Computed values

| formula | space group | functional | result | lab value |
|---|---|---|---|---|
| CaFeGe2O6 | C2/c | r²SCAN+U | site magnetic moment (max.) 3.48 Bohr magnetons; spontaneous magnetization 0.00 T; energy of the lowest non-ferromagnetic order relative to the ferromagnetic state -3 meV per magnetic atom | ordered moment 4.4 μB (for Fe, 4 K, neutron powder diffraction) |
| B2O3 | I2_13, no. 199 | GGA-PBE | atomic volume 16.4 A^3/atom | B2O3 (P3121): volume 9.05 Å³/atom (diffraction) |
| ZrTiGe | I4/mmm, no. 139 | r²SCAN | D_calc 6.41 g cm⁻³; E_coh per atom 5.58 eV/atom; electronic DOS g(EF) 0.45 per eV per atom | - |
| Rb2YInF6 | C2/c, no. 15 | r²SCAN | D_calc 3.91 g cm⁻³; E_coh per atom 4.62 eV/atom | - |
| Hf2ICl5 | Amm2 | r²SCAN+rVV10 | computed band gap Eg 0.19 eV | - |
| Sr3Fe2Si3O12 | Ia-3d, no. 230 | r²SCAN | D_calc 4.56 g cm⁻³; energy above the convex hull of competing phases 59 meV/atom; E_coh per atom 5.96 eV/atom | - |
| Mn2OF3 | Cmcm | r²SCAN+U | magnetic moment per atom 1.50 μB/atom | - |
| TiSb2O6 | P3 | r²SCAN+D4 | formation enthalpy -2.07 eV/atom | - |
| Ba3FeO5 | Pnma, no. 62 | r²SCAN+U | magnetic moment per atom 0.00 μB/atom | - |
| DySI | Pmmn, no. 59 | rev-vdW-DF2 | formation enthalpy -1.85 eV/atom | - |
| Fr2PaOF5 | I4mm, no. 107 | HSE | computed minimum direct band gap 5.76 eV | - |
| La4Co3TiO12 | P-1, no. 2 | r²SCAN+U | site magnetic moment (max.) 2.89 Bohr magnetons; spontaneous magnetization 0.05 T | - |
| Cd2TeSe | P3m1, no. 156 | rev-vdW-DF2 | magnetic moment per atom 0.00 μB/atom | - |
| Y2Hf4O11 | C2, no. 5 | GGA-PBE | atomic volume 12.3 A^3/atom | - |
| BiAuO2 | C2/c | r²SCAN | D_calc 9.44 g cm⁻³; E_coh per atom 3.60 eV/atom | - |
| Pb2CuF6 | Cmce | r²SCAN | atomic volume 13.7 A^3/atom | - |